First-principles data

* B1 cadmium(II) selenide: SevenNet-l3i5 (machine-learned potential) volume 24 Å3/atom; vs experiment: CdSe (P63mc): volume 28.05 Å³/atom (diffraction)
* trigonal diindium trisulfide (P-3m1), (0001) biaxial strain, ε = -1%: PBE+D3(BJ) volume 22 Å3/atom; vs experiment: unstrained In2S3 (R-3c): volume 21.83 Å³/atom (diffraction)
* Cu₃Sn (P6₃/mmc): r2SCAN meta-GGA volume 14 Å3/atom; vs experiment: Cu3Sn (Cmcm): volume 14.29 Å³/atom (293 K, diffraction)
* Zn₂SSe (R-3m): PET-OMat-S (machine-learned potential) volume 18 Å3/atom
* Cu2O (Pn-3m), +3% uniaxial strain along [111]: DFT (PBEsol) volume 13 Å3/atom; vs experiment: unstrained Cu2O (Pn-3m): volume 12.97 Å³/atom (diffraction)
* WMoS₂Se₂ (P3m1), (0001) biaxial strain, ε = -1%: GFN1-xTB (tight binding) volume 18 Å3/atom
* CsCl-type caesium bromide: DFT (PBE) volume 42 Å3/atom
* GeSi₅ (Imm2), at a pressure of 2 GPa: DFT (PBEsol) volume 20 Å3/atom